First-principles data

Q: What does GGA-PBEsol give for ordered Sn0.5Si0.5O2 [P2_1] (uniaxial strain ∥ [100]: +1.2%)?
A: The average volume per atom is 14.8 Å3/atom.

As measured, TaSe2 (P63/mmc) has a volume of 21.75 Å³/atom (diffraction).
Task: estimate the PBE+D3(BJ) result for 4Hb-TaSe2.
Answer: average volume per atom 20.8 Å3/atom

In experiments on In2Ge2O7 (C2/m), the volume is 12.73 Å³/atom (300 K, diffraction).
Task: estimate the GGA-PBEsol result for thortveitite-type In2Ge2O7.
Answer: average volume per atom 13.0 Å3/atom

Q: What does GGA-PBE give for ordered Sn0.25Si0.75O2 [Cmmm]?
A: The average volume per atom is 9.2 Å3/atom.

Q: What does PET-MAD-S 1.6 (machine-learned potential) give for Li4AsF [R-3m]?
A: The average volume per atom is 13.2 Å3/atom.

Q: What does r²SCAN give for Nb3AlCN3 [Pmm2]?
A: The average volume per atom is 10.4 Å3/atom.

Q: What does PET-OMAD-S (machine-learned potential) give for Li2TaNbO6 [R3] (uniaxial strain ∥ [0001]: +1%)?
A: The average volume per atom is 10.5 Å3/atom.

Q: What does GGA-PBEsol give for ordered Hf0.25Zr0.75Se2 [Cmmm]?
A: The average volume per atom is 22.5 Å3/atom.